{"formula": "Co4AlGa3", "sg": "Im-3m", "xc": "PET-OMat-S (machine-learned potential)", "atomic volume [Å^3/atom]": 11.9}
{"formula": "β-mercury sulfide", "experimental value": "volume = 25.05 Å³/atom (diffraction)", "xc": "PBEsol+D3(BJ)", "atomic volume [Å^3/atom]": 25.2}
{"formula": "TaAs", "sg": "I41md", "xc": "DFT-r2SCAN", "atomic volume [Å^3/atom]": 17.4}
{"formula": "rhombohedral ScInO₃", "sg": "R3c", "xc": "MACE-MPA-0+D3(BJ) (machine-learned potential)", "atomic volume [Å^3/atom]": 12.4}
{"formula": "germanium-I", "experimental value": "volume = 22.63 Å³/atom (diffraction)", "xc": "DFT (LDA)", "atomic volume [Å^3/atom]": 22.8}
{"formula": "rhombohedral ordered Mg₀.₂Cd₀.₈Se₀.₆Te₀.₄", "sg": "R3m", "xc": "DFT-PBEsol", "atomic volume [Å^3/atom]": 30.2}
{"formula": "CuAu-ordered Al₀.₅Ga₀.₅N", "sg": "P-4m2", "xc": "WC", "atomic volume [Å^3/atom]": 11.0}
{"formula": "cubic VRuSi", "sg": "F-43m", "xc": "DFT-PBEsol", "atomic volume [Å^3/atom]": 15.1}
{"formula": "rhombohedral InSbSeTe₂", "sg": "R3m", "xc": "rev-vdW-DF2", "atomic volume [Å^3/atom]": 30.1}
{"formula": "orthorhombic Pb₃HgSeTe₃", "sg": "Amm2", "xc": "MACE-MPA-0 (machine-learned potential)", "atomic volume [Å^3/atom]": 34.9}
{"formula": "rhombohedral ordered In₁.₅Ga₀.₅O₃", "sg": "R3", "xc": "PET-OMat-S (machine-learned potential)", "atomic volume [Å^3/atom]": 12.4}
{"formula": "orthorhombic W₂Ag", "sg": "Fmmm", "xc": "EAM (force field)", "atomic volume [Å^3/atom]": 16.8}